r2SCAN+rVV10 run on cotunnite-type PbBr2 (No. 62) finished: average volume per atom = 30.2 Å3/atom; vs expt.: volume 30.32 Å³/atom (diffraction)
PBEsol run on Ti3InH (P63/mmc) finished: average volume per atom = 14.1 Å3/atom
r2SCAN+rVV10 run on VKBr6 (No. 15) finished: average volume per atom = 28.3 Å3/atom
r2SCAN+rVV10 run on MgCl2 (No. 62) finished: average volume per atom = 21.7 Å3/atom; vs expt.: MgCl2 (P-3m1): volume 22.68 Å³/atom (diffraction)
r2SCAN+rVV10 run on Rb2C6H (No. 164) finished: average volume per atom = 15.7 Å3/atom
r2SCAN+U run on MnLi4OF4 (No. 129) finished: average volume per atom = 8.9 Å3/atom
r2SCAN run on Sn3Pt2PdAc3 (No. 189) finished: average volume per atom = 25.9 Å3/atom
r2SCAN+rVV10 run on TaNaO3 (No. 74) finished: average volume per atom = 11.7 Å3/atom; vs expt.: TaNaO3 (Pnma): volume 11.74 Å³/atom (diffraction)
r2SCAN run on TlPt (No. 191) finished: average volume per atom = 21.9 Å3/atom
r2SCAN run on Sc2CO (No. 166) finished: average volume per atom = 16.4 Å3/atom
r2SCAN+rVV10 run on CdCaI4 (No. 10) finished: average volume per atom = 38.0 Å3/atom
r2SCAN run on MgLiF3 (No. 33) finished: average volume per atom = 9.7 Å3/atom
r2SCAN+rVV10 run on Al2CaTe4 (No. 15) finished: average volume per atom = 33.8 Å3/atom
r2SCAN+rVV10 run on Tl4SeCl2 (No. 122) finished: average volume per atom = 30.1 Å3/atom
r2SCAN run on AuCu3-type Sn3Th (No. 221) finished: average volume per atom = 26.7 Å3/atom; vs expt.: volume 26.31 Å³/atom (diffraction)
r2SCAN+rVV10 run on Al3In2K2F13 (No. 2) finished: average volume per atom = 14.2 Å3/atom
PBE run on BaHf3P4 (R-3m) finished: average volume per atom = 20.9 Å3/atom
r2SCAN run on HBO2 (No. 9) finished: average volume per atom = 7.0 Å3/atom; vs expt.: HBO2 (P21/c): volume 8.87 Å³/atom (diffraction)
r2SCAN run on Mo2ThSiC (No. 63) finished: average volume per atom = 16.9 Å3/atom
r2SCAN run on IrRhB2 (No. 187) finished: average volume per atom = 10.3 Å3/atom
r2SCAN run on WZnMgN3 (No. 9) finished: average volume per atom = 12.5 Å3/atom
r2SCAN run on W2Ba3O9 (No. 8), NSP calculation finished: average volume per atom = 14.3 Å3/atom; vs expt.: W2Ba3O9 (R-3c): volume 14.80 Å³/atom (diffraction)
r2SCAN run on WBeN2 (No. 187) finished: average volume per atom = 10.3 Å3/atom
r2SCAN run on TiMg2O4 (No. 62) finished: average volume per atom = 11.2 Å3/atom
r2SCAN+rVV10 run on HgK4Cs2S3 (No. 160) finished: average volume per atom = 38.1 Å3/atom
r2SCAN+rVV10 run on CaC2 (Immm) finished: average volume per atom = 10.4 Å3/atom; vs expt.: CaC2 (P-1): volume 16.32 Å³/atom (diffraction)
r2SCAN run on AlAuHf (No. 62) finished: average volume per atom = 17.9 Å3/atom
r2SCAN run on Al4CuLaGe2 (No. 166) finished: average volume per atom = 19.8 Å3/atom
r2SCAN+rVV10 run on Pd2TlS3 (No. 166) finished: average volume per atom = 21.3 Å3/atom
r2SCAN+rVV10 run on NaBrF4 (I4/mcm) finished: average volume per atom = 13.8 Å3/atom
r2SCAN+rVV10 run on ScLi (No. 221) finished: average volume per atom = 21.2 Å3/atom
HSE06 run on orthorhombic CdP2 finished: average volume per atom = 23.5 Å3/atom; vs expt.: volume 23.07 Å³/atom (diffraction)